Task: estimate the DFT-PBEsol result for HfZrN2 (space group C2/m).
Answer: volume 12.0 Å³ per atom

Q: What does DFT-PBEsol give for spinel manganese dioxide?
A: The volume is 10.7 Å³ per atom.
Experimentally, MnO2 (P42/mnm) has a volume of 9.30 Å³/atom (diffraction).